Compound, Space group, System, measured, Theory, Remark, Result
PtGdP, P-6m2, "(11-20)-oriented surface, d_slab = 6.2 Å", -, HSE06, -, density of states within about 0.2 eV of the Fermi level 0.253 states/eV per atom; spin polarisation near the Fermi level 17.09 %; largest spin moment on one atom 7.103 μB
AlIrLa, Pnma, "neutral missing Ir atom (v_Ir), 24-atom simulation cell", -, HSE06, -, density of states within about 0.4 eV of the Fermi level 0.477 states/eV per atom
KNaS, P4/nmm, "neutral K vacancy, 24-atom cell, from the pure elements", -, SevenNet-l3i5 (machine-learned potential), -, formation energy 2.04 eV
Ga₄TeSeS₂, Cm, -, -, PBE0, -, onset of strong absorption (10 per μm) 3.944 eV; reflectance at 589 nm 21.35 %; refractive index at 589 nm 2.718; extinction coefficient at 589 nm 0.000; refractive index at 193 nm 2.640; extinction coefficient at 193 nm 2.424
Pt₂IrS₆, C2/m, "two-dimensional crystal, number of layers: 1", -, HSE06+D3(BJ), -, calculated band gap 0.00 eV
InRuZrSc, P4mm, "(110)-oriented surface, d_slab = 6.8 Å", -, PET-MAD-S 1.6 (machine-learned potential), -, surface energy 1.47 J/m2
Nb₆Mg₃O₁₁, P-3m1, "Li-for-Nb substitution (Li_Nb), on 1 of 12 sublattice sites", -, HSE06, doubtful: it includes the strain energy of another functional's geometry, substitution energy 1.73 eV
Hf6NO, P-31c, "P substituting for N, 1 in 4", -, r2SCAN, -, lattice constant a 5.589 Å; lattice constant c 10.49 Å; mean distance from the doped site to its 6 nearest neighbours 2.458 Å; change in volume per atom 2.926 %
Zn₄SeS₂Te, I-4, -, -, PBEsol+D3(BJ)+U, -, mean electron effective mass 0.15 m_e
SnGaAu₂La, P4/nmm, "(100)-oriented surface, d_slab = 4.5 Å", -, HISS+SOC, -, density of states within about 0.2 eV of the Fermi level 0.454 states/eV per atom
HgCd₂SeTe₂, P3m1, "neutral missing Hg atom (v_Hg) (site 1 of 2), 36-atom simulation cell", -, r²SCAN+D3(BJ), doubtful, net spin moment of the cell 0.290 μB; largest spin moment on one atom 0.060 μB
MoSSe, R3m, "two-dimensional crystal, 4-layer slab", "MoSSe (P3m1): optical gap = 1.78 eV (film, 1 layer, 0 K, photoluminescence of the neutral exciton)", HSE06+D3, -, calculated band gap 1.41 eV
InSbSSe2, -, sheet, -, HSE12, doubtful, electron affinity 4.37 eV
ZnBa₂Si₃, Fmmm, -, -, OFR2, -, density of states within about 0.4 eV of the Fermi level 0.414 states/eV per atom
Al₆VTa, P4/mmm, -, -, PBEsol+DMFT, -, largest lasting moment of a d shell in the paramagnet 0.148 μB; largest instantaneous moment of a d shell 1.835 μB
In₅Ag₂Sr, Immm, "(100)-oriented surface, d_slab = 11.0 Å", -, HSE06, doubtful: it includes the strain energy of another functional's geometry, surface energy 0.59 J/m2
Li₂KSb, -, "(010) surface slab, approximately 14 Å thick, indexed in the ordered unit cell, with Na on the outermost Li sites", -, TM, -, electron affinity 1.57 eV
HfSn2SiO8, Immm, -, -, PBEsol, -, lowest optical phonon at the zone centre (negative if imaginary) 62.75 cm⁻¹
PdBaP, I4₁md, "(110)-oriented surface, d_slab = 12.4 Å", -, HSE06, -, density of states within about 0.2 eV of the Fermi level 0.412 states/eV per atom
EuCsF₃, Pm-3m, "La-for-Eu substitution (La_Eu), on 1 of 8 sublattice sites", -, r2SCAN, doubtful, density of states within about 0.4 eV of the Fermi level 0.536 states/eV per atom; spin polarisation near the Fermi level 70.26 %
Sn₂Pb₂S₂TeSe, C2/m, -, -, PET-OMat-S (machine-learned potential), doubtful: the cell and its end members may not have kept one structure, energy of mixing from PbSnSSe and PbSnSTe in the R-3m structure 8.137 meV/atom
MoNaF₆, Fm-3m, "(001)-oriented surface, d_slab = 12.6 Å", -, HSE06, doubtful, electron affinity 5.70 eV
ThK₄O₄, C2/m, "(010)-oriented surface, d_slab = 7.5 Å", -, HSEsol+SOC, -, electron affinity 1.10 eV
Ni₂Pd₃Fe₃Mn₂, P4mm, -, -, PBEsol, not the ground state, density of states within about 0.4 eV of the Fermi level 0.899 states/eV per atom; spin polarisation near the Fermi level -46.14 %; largest spin moment on one atom 3.700 μB